DFT results

With DFT (PBE), we obtain for GaAlP2 (space group R3m) a volume of 20.9 Å³/atom.

With PBE+D3(BJ), we obtain for TlGaSeTe (space group P3m1) (-3.6% biaxial strain in the (0001) plane, other dimensions held) (remark: doubtful) a longest distance from Tl to its first shell of neighbours of 2.852 Å.

With DFT (r2SCAN), we obtain for Li2MgMnF7 (space group Ima2) a largest spin moment on one atom of 3.740 μB.

With DFT (PBE), we obtain for NbIn$_{7}$ (space group No. 229) a formation energy of 0.21 eV/atom.

With DFT (PBE), we obtain for a 2D sheet of ordered As$_{2}$S$_{1.5}$Se$_{1.5}$ an electron affinity of 4.81 eV.

Calculations on B2 MgTl (space group No. 221) (+1.5% equibiaxial strain in (001), other strain components zero) with PET-MAD-S 1.6 (machine-learned potential) yield a lowest optical phonon at the zone centre (negative if imaginary) of 136.2 cm⁻¹.

Calculations on HfZrO4 (space group P-4m2) (+0.8% uniaxial strain along [110]) with DFT (r2SCAN) yield a mean electron effective mass of 0.91 m_e.

With PET-OMat-S (machine-learned potential), we obtain for PtNi$_{3}$Si$_{4}$ (space group No. 6) (under biaxial strain of -0.8% in the (001) plane) a volume of 12.9 Å³/atom.

Calculations on BiSbSeTe$_{2}$ (space group No. 44) with MACE-MPA-0 (machine-learned potential) yield a lowest optical phonon at the zone centre (negative if imaginary) of -35.93 cm⁻¹.

Calculations on InBr (indium monobromide) (space group No. 63) with DFT (r2SCAN) yield a lattice constant a of 4.576 Å, a lattice constant b of 12.42 Å, a lattice constant c of 4.580 Å, a density of 4.968 g/cm³ and a mean distance to the nearest neighbour of 2.990 Å. As measured, InBr (Cmcm) has a = 4.46, b = 12.39, c = 4.73 Å (diffraction, on the paper's own axes) and a density of 4.96 g/cm³ (orthorhombic, 298 K).

Calculations on WMoO6 (space group Cmm2) (+2% uniaxial strain along [100], other dimensions held) with vdW-DF-C09 yield a calculated band gap of 1.18 eV.

Calculations on CdSe (space group Cmcm) with rev-vdW-DF2 yield a density of 6.339 g/cm³, a mean distance to the nearest neighbour of 2.764 Å, a lattice constant a of 3.915 Å, a lattice constant b of 12.92 Å, a lattice constant c of 3.965 Å and a mean distance from the Cd site to its 5 nearest neighbours of 2.809 Å. When CdSe (P63mc) is measured, the density is 5.66 g/cm³.

With DFT (LDA), we obtain for Fe$_{2}$CoNiB$_{4}$ (space group No. 6) a formation energy of -0.49 eV/atom.

Calculations on TiO$_{2}$ (titania) (space group No. 154) (-0.8% uniaxial strain parallel to [1-100]) with DFT (r2SCAN) yield an energy relative to the unstrained cell of 0.247 meV/atom and a uniaxial stress, positive in tension of -0.402 GPa.

Calculations on Hf$_{2}$TiGeO$_{8}$ (space group No. 3) with DFT (PBEsol) yield a volume of 12.5 Å³/atom.

Calculations on CoSe (space group P63/mmc) (+1.5% uniaxial strain along [0001]) with CHGNet 0.3.0 (machine-learned potential) (remark: doubtful: it relaxed to a cell whose proportions differ from the given one's by over 8%) yield an energy relative to the unstrained cell of 1.151 meV/atom and a uniaxial stress, positive in tension of 1.255 GPa.

With DFT (PBE), we obtain for LaNbO$_{4}$ (lanthanum orthoniobate) (space group No. 13) (remark: doubtful: it includes the strain energy of another functional's geometry) a formation energy of -3.08 eV/atom.

With SevenNet-0 (machine-learned potential), we obtain for In$_{3}$Cu$_{5}$O$_{4}$ (space group No. 8) (under biaxial strain of -1% in the (010) plane) a volume of 15.9 Å³/atom.

Calculations on CdZnTe2 (space group P3m1) (at 1.5 GPa) with DFT (PBEsol) (remark: without LO-TO splitting) yield a highest zone-center phonon frequency of 184 cm-1.

With PW91, we obtain for InAl2NSb2 (space group I-4m2) a density of states within about 0.2 eV of the Fermi level of 0.360 states/eV per atom.

Calculations on Fe$_{4}$CoNi (space group No. 38) with DFT (PBEsol) (remark: doubtful: it includes the strain energy of another functional's geometry) yield a formation energy of 0.04 eV/atom.

With DFT (PBEsol), we obtain for Ga6Al2P7As (space group P3m1) a hole mass (harmonic mean over directions) of 0.321 m_e.

With DFT (r2SCAN), we obtain for TaNbS5 (space group I4mm) a density of states within about 0.2 eV of the Fermi level of 0.424 states/eV per atom.

With DFT (LDA), we obtain for YRu$_{4}$Al$_{8}$ (space group No. 139) (fixed YFe$_{4}$Al$_{8}$ cell) a density of states within about 0.4 eV of the Fermi level of 0.659 states/eV per atom.